{"formula": "LiPd2Ge", "sg": "Fm-3m", "case": "on the lattice of LiPd2Sn", "xc": "WC", "density of states within about 0.2 eV of the Fermi level [states/eV per atom]": 0.508, "mean Fermi velocity [10⁵ m/s]": 6.393}
{"formula": "HfTaCN", "sg": "P3m1", "xc": "DFT-PBEsol", "formation energy [eV/atom]": -1.2}
{"formula": "Al1 Ga1 N2", "sg": "R3m, rhombohedral", "case": "-0.5% [1-100] uniaxial strain", "xc": "DFT-PBEsol", "volume [Å³/atom]": 11}
{"formula": "NaMgAs", "sg": "P4/nmm", "case": "+1% biaxial strain in the (001) plane", "xc": "TASK", "hole mass (harmonic mean over directions) [m_e]": 0.514}
{"formula": "B3 beryllium telluride", "case": "+3.6% biaxial strain in (110), no Poisson relaxation", "xc": "PBE+D4", "calculated smallest direct gap [eV]": 3.114, "experiment": "unstrained BeTe (zinc blende, F-43m): smallest direct gap 4.1 eV (300 K, optical reflection)"}
{"formula": "halite (table salt)", "xc": "PBEsol+D3(BJ)", "calculated band gap [eV]": 5.3, "experiment": "band gap 8.97 eV"}
{"formula": "rock salt cesium iodide", "xc": "DFT-PBEsol", "Poisson's ratio (Hill average)": 0.308, "longitudinal speed of sound in a polycrystal [km/s]": 2.030, "transverse speed of sound in a polycrystal [km/s]": 1.069, "elastic Debye temperature [K]": 93.27, "experiment": "CsI (CsCl type, Pm-3m): Poisson's ratio 0.256 (300 K, Hill average of measured single-crystal constants, ultrasonic pulse), longitudinal speed of sound 2.225 km/s (286 K, Hill average from single-crystal constants, ultrasonic pulse), transverse speed of sound 1.276 km/s (286 K, Hill average from single-crystal constants, ultrasonic pulse); CsI (Pm-3m): Debye temperature 100 K"}
{"formula": "Co1 Ge1 Si1", "sg": "F-43m, cubic", "xc": "vdW-DF-cx", "formation energy [eV/atom]": -0.3}
{"formula": "cubic zirconium oxysulfide", "xc": "PET-OMAD-S (machine-learned potential)", "longitudinal speed of sound in a polycrystal [km/s]": 6.365, "transverse speed of sound in a polycrystal [km/s]": 3.193, "elastic Debye temperature [K]": 430.2}
{"formula": "Al2 P1 Sb1", "sg": "P-4m2, tetragonal", "xc": "DFT-PBEsol", "remark": "doubtful", "electron effective mass [m_e]": 0.20}
{"formula": "cubic BaF2", "sg": "Fm-3m", "case": "at 12 GPa", "xc": "PBEsol+D3", "volume [Å³/atom]": 17, "experiment": "BaF2 (Fm-3m) at ambient pressure: volume 19.86 Å³/atom (diffraction)"}
{"formula": "galena (PbS)", "sg": "Fm-3m", "xc": "r2SCAN+rVV10", "volume [Å³/atom]": 26, "experiment": "volume 25.86 Å³/atom (120 K, diffraction)"}